{"formula": "TiO(SeO₄)", "sg": "No. 14", "xc": "HSE06", "theoretical band gap [eV]": 5.05}
{"formula": "TaPt5Si", "sg": "P4/mmm", "xc": "LDA", "1/α at 30.4 nm (TDDFT) [nm]": 8.3, "1/α at 58.4 nm (TDDFT) [nm]": 5.5, "30.4 nm reflectivity calculated with time-dependent DFT [%]": 3.01, "58.4 nm reflectivity calculated with time-dependent DFT [%]": 21.8}
{"formula": "Th₂RhSiP", "sg": "No. 194", "case": "element: Rh", "xc": "r2SCAN", "average screening-induced shift of the rhodium 3d5/2 level [eV]": 0.38}
{"formula": "VNICl3", "sg": "P-1", "xc": "r2SCAN+D4", "electric field gradient Vzz at the I site [10²¹ V/m²]": 153.61, "asymmetry parameter of the electric field gradient at the iodine site": 0.01, "¹²⁷I NQR frequency ν2 (±3/2 ↔ ±5/2) [MHz]": 766.6}
{"formula": "Y₃NiGa₅", "sg": "No. 189", "xc": "r2SCAN", "300 K resistivity of 8-nm-wide square nanowires calculated with the r²SCAN functional [μΩ-cm]": 63.3}
{"formula": "Al₂I₃Br₃", "sg": "No. 157", "xc": "rev-vdW-DF2", "magnetic moment [μ_B/atom]": 0.00}
{"formula": "Cs₂SrTa₂O₇", "sg": "No. 15", "xc": "r2SCAN", "volume [Å3/atom]": 20.9}
{"formula": "MgPd₃PbSe₂", "sg": "No. 166", "xc": "r2SCAN", "volume [Å3/atom]": 20.3}
{"formula": "BaAl4", "sg": "I4/mmm", "xc": "r2SCAN", "solar absorptance αs (flat surface) [%]": 40, "negative of the ratio of the real to the imaginary part of the permittivity at 532 nm": 0.09, "reflectance (532 nm) [%]": 62, "visible light transmission (VLT) at 10 nm film thickness [%]": 13, "variation of reflectance R with polarisation at 532 nm [points]": 4}
{"formula": "RbIBr₂", "sg": "No. 62", "xc": "r2SCAN+rVV10 with independent particles and HSE06's gap, where absorption reaches 1 per μm", "remark": "by direct transitions alone, 0.03 eV above the indirect gap", "photon energy at which the absorption coefficient reaches 1 μm⁻¹ [eV]": 3.06}
{"formula": "glaserite-type Rb₃Lu(PO₄)₂", "xc": "r2SCAN, of the electrons alone, at long wavelengths", "optical index n": 1.633, "n_max − n_min": 0.034}
{"formula": "TlBSe3", "sg": "Cc", "xc": "r2SCAN+rVV10", "min. optical phonon freq. (Γ point) [cm-1]": 29, "wavenumber of the highest vibrational mode at the Brillouin zone center with TO–LO splitting [cm-1]": 663}
{"formula": "BaZnSi₂O₆", "sg": "No. 15", "xc": "r2SCAN", "highest hole effective mass in any crystal direction [mₑ]": 9.17, "energy separation to the next band at the valence band maximum [eV]": 0.21, "closest approach in energy of the next band to the lowest conduction band in the vicinity of the CBM [eV]": 1.85, "smallest energy separation to the next band among states near the valence band maximum [eV]": 0.04, "energy separation between the CBM and the opposite-spin conduction band edge [eV]": 0.00, "energy separation between the VBM and the opposite-spin valence band edge [eV]": 0.00}
{"formula": "Li₂HgBi", "sg": "No. 225", "xc": "r2SCAN+rVV10", "volumetric mass density [g/cm³]": 8.75, "E_hull (compound itself excluded from the hull) [meV atom⁻¹]": 7, "crystal binding energy relative to isolated atoms [eV/atom]": 2.05, "density of states at the Fermi level [per eV per atom]": 0.23}
{"formula": "RbNbIF5", "sg": "P1", "xc": "r2SCAN", "volume [Å3/atom]": 24.5}
{"formula": "Li3CuTiSe4", "sg": "P-42m", "case": "temperature: 600, doping: 21", "xc": "scattering in proportion to the density of states in r2SCAN with spin-orbit coupling", "thermopower at 600 K for electron doping of 10²¹ cm⁻³ in the DOS scattering model [μV/K]": -9, "thermopower at 600 K for hole doping of 10²¹ cm⁻³ in the DOS scattering model [μV/K]": 98}
{"formula": "NaAlS₂", "sg": "No. 166", "case": "temperature: 300, bands: hse06, carriers: holes, doping: 19", "xc": "phonons at Γ and the response to a field (r2SCAN)", "DC dielectric constant specified in the AMSET settings": 11.1, "ħω_po [meV]": 48}
{"formula": "Rb₂SeI₂Br₄", "sg": "No. 87", "xc": "r2SCAN+rVV10", "magnetic moment [μ_B/atom]": 0.00}
{"formula": "HfTiZnB2", "sg": "Amm2", "xc": "r2SCAN", "electron-phonon resistivity at 300 K [μΩ-cm]": 13.7}
{"formula": "LiSc(CN₂)₂", "sg": "No. 12", "xc": "r2SCAN", "magnetic moment [μ_B/atom]": 0.00}
{"formula": "La2BiO4Br", "sg": "P4mm", "xc": "r2SCAN", "volumetric mass density [g/cm³]": 6.76, "E_hull (compound itself excluded from the hull) [meV atom⁻¹]": -6, "crystal binding energy relative to isolated atoms [eV/atom]": 5.70}
{"formula": "K₇Sr₂P", "sg": "No. 164", "xc": "r2SCAN, from the optical spectrum", "plasma frequency of the Drude term [eV]": 3.30}
{"formula": "LiBrO₃·H₂O", "sg": "No. 1", "xc": "rev-vdW-DF2", "magnetic moment [μ_B/atom]": 0.00}
{"formula": "TlIn3AsP3", "sg": "Pmm2", "xc": "r2SCAN with spin-orbit coupling", "r2SCAN spin splitting at the conduction band minimum [meV]": 1, "CBM Rashba splitting parameter calculated with r²SCAN [eV Å]": 0.32, "fraction of the CBM spin texture along a single axis (r2SCAN) [%]": 53, "overall weight of one spin axis in the CB-edge spin texture with the r2SCAN meta-GGA [%]": 53, "r2SCAN VBM valley splitting [meV]": 0.000}
{"formula": "NOCl", "sg": "Pnma", "xc": "HSE06+D3", "theoretical direct band gap [eV]": 3.53, "volumetric mass density [g/cm³]": 1.69, "E_hull (compound itself excluded from the hull) [meV atom⁻¹]": 174}
{"formula": "Rb₂Sn₂Te₃", "sg": "No. 199", "xc": "PBE", "magnetic moment [μ_B/atom]": 0.00}
{"formula": "BaMgHg", "sg": "No. 129", "xc": "r2SCAN", "width of the energy window where the principal components of Re ε differ in sign [eV]": 0.00, "chroma in the L*a*b* color space": 5, "color coordinate L*": 76, "red–green coordinate a*": 4, "b*": -3, "lowest of the three principal plasma energies [eV]": 1.85}
{"formula": "BaMo₂N₄", "sg": "No. 97", "xc": "r2SCAN", "enthalpy of formation [eV/atom]": -0.54}
{"formula": "AlO(OH)", "sg": "Pmn21", "xc": "HSE06", "theoretical band gap [eV]": 7.90}
{"formula": "RbZr2(PO4)3", "sg": "R-3c", "xc": "a learned potential, quasi-harmonic to first order, on a structure that the potential relaxed and DFT didn't", "direction-averaged linear CTE at 300 K (MLIP) [ppm/°C]": -4.8, "mean αL (ML potential, 300–1000 K) [ppm/°C]": -3.8, "Grüneisen parameter γ at 300 K (MLIP)": -0.99, "thermal pressure coefficient at 300 K from a machine-learning potential [MPa/K]": -1.84, "axial thermal expansivity along a at T = 300 K using a machine-learned force field [ppm/°C]": -8.2, "coefficient of thermal expansion in the b direction at 300 K calculated with a machine learning interatomic potential [ppm/°C]": -8.2, "measured": "linear thermal expansion coefficient = -0.36 10⁻⁶/K (rhombohedral, NaZr2(PO4)3 type, 293 to 1273 K, average linear coefficient)"}
{"formula": "KCu4S3", "sg": "Cmcm", "xc": "PBE", "theoretical band gap [eV]": 0.00, "measured": "KCu4S3 (P4/mmm): band gap = 0 eV (metallic, no gap)"}
{"formula": "Ca₃GeN", "sg": "No. 221", "xc": "PBEsol", "magnetic moment [μ_B/atom]": 0.00}